Computed values

Crystal, Symmetry, System, Theory, Remark, Result, experimental value
Th3Si2, #127, -, "r2SCAN+rVV10, corrected for spin-orbit coupling", -, ΔE_f -0.70 eV atom⁻¹, formation enthalpy = -279.6 kJ/mol (298 K)
MoSi2-type Hf2Cu, #139, -, vdW-DF3-opt2, -, a-axis lattice constant 3.153 Å; c-axis length 11.049 Å, "a = 3.17, c = 11.133 Å (MoSi2 type)"
cuprostibite (dicopper antimonide), -, -, HSE06, -, ΔE_f -0.05 eV atom⁻¹, formation enthalpy = -2.75 kcal/mol
silver iodate, #29, -, PBEsol, -, calculated band gap 2.16 eV, band gap = 3.4 eV (approximate value)
K2NiF4-type strontium orthotitanate, -, -, r2SCANh, -, highest zone-centre mode frequency (LO/TO splitting included) 737 cm-1, -
Sr2CuO2Br2, #139, -, HSEsol, in its own antiferromagnetic order, net magnetization 0.00 Bohr magnetons per atom, -
AuBe5-type ZrNi5, F-43m, -, optB86b-vdW, -, ΔE_f -0.34 eV atom⁻¹, "formation enthalpy = -210 kJ/mol, or -0.362 eV per atom"
Tl3CuNb2Se12, #14, -, HSEsol, -, ΔE_f -0.53 eV atom⁻¹, -
tetragonal thallium indium diselenide, -, -, r2SCANh, -, calculated band gap 1.45 eV, "band gap = 1.18 eV (300 K, optical absorption edge)"
hcp Dy, P63/mmc, -, AM05, 4f moments left out, spin magnetic moment of Dy 0.00 μB, "ordered moment = 9.5 μB (for Dy, same in ferromagnetic and helical states, neutron diffraction)"
spinel zinc thiochromite, -, -, r2SCAN+D3, D3 may have made this false; the highest of several; with HSE06's ε∞, longitudinal-optical (LO) phonon frequency at the Brillouin zone center 399 cm-1, -
rock-salt thulium monotelluride, #225, 4f electrons treated as valence, revPBE, -, a-axis lattice constant 6.369 Å, "a = 6.346 Å (NaCl type, 298 K)"
NaYbS2, #166, -, PBE+D3, -, cell volume per atom 21.3 Å3/atom, "volume = 21.68 Å³/atom (293 K, diffraction)"
green phase BaYb2CuO5, -, -, HSE06+D3, -, a-axis lattice constant 11.924 Å; b lattice parameter 5.551 Å; c-axis length 6.980 Å, "a = 12.065, b = 5.615, c = 7.057 Å (diffraction, on the paper's own axes)"
Bi6Cu3S10I, #62, -, r2SCAN+rVV10, -, a-axis lattice constant 17.445 Å; b lattice parameter 3.979 Å; c-axis length 27.255 Å, "a = 17.476, b = 4.008, c = 27.391 Å (296 K, diffraction, on the paper's own axes)"
zinc oxide, -, -, LDA, "of the electrons alone, at long wavelengths", index of refraction (n) 2.25; linear birefringence 0.0122, "refractive index = 2.029 (wurtzite, one of two listed values), size of the birefringence = 0.016 (hexagonal, at 589 nm)"
rhombohedral TiF3, R-3c, -, rVV10, -, cell volume per atom 15.2 Å3/atom, volume = 14.53 Å³/atom (diffraction)
CeCo3B2, #191, -, r²SCAN, -, spin magnetic moment of Ce 0.54 μB; spin magnetic moment of Co 0.73 μB, -
mercurous fluoride, #139, -, r2SCANh, -, cell volume per atom 18.4 Å3/atom, volume = 18.25 Å³/atom (diffraction)
AlB2-type vanadium diboride, #191, -, vdW-DF-cx, -, net magnetization 0.00 Bohr magnetons per atom, -
LuCoC2, #38, -, vdW-DF-cx, -, spin magnetic moment of Co 0.00 μB, -
YAG (Y3Al5O12), Ia-3d, -, r2SCAN0, -, highest zone-centre mode frequency (LO/TO splitting included) 892 cm-1, -
orthorhombic lead(II) bromide, -, -, r²SCAN, -, calculated band gap 3.54 eV, "optical gap = 3.93 eV (8 K, two-photon excitation spectroscopy)"
PbBi2S4, #62, -, PBE+D3, -, ΔE_f -0.49 eV atom⁻¹, -